Computed values

* zincblende ZnS (F4̄3m, no. 216), +1% biaxial strain in the (111) plane: MS2 V/N 20 Å³/atom [experiment: unstrained ZnS (F-43m): volume 19.84 Å³/atom (diffraction)]
* GeBiSbTe₄, 2D sheet, +3% biaxial strain in its plane: DFT (PBEsol) strain energy 12.68 meV per atom, average in-plane stress σ_2D (+ tensile, − compressive) 2.947 N/m